How well do first-principles methods describe CaCrP2O7 (P-1)?

Volume: calculated: r2SCAN+U 11.91 Å³/atom; DFT-HSE06 12.42 Å³/atom | lab: 11.85 Å³/atom (diffraction)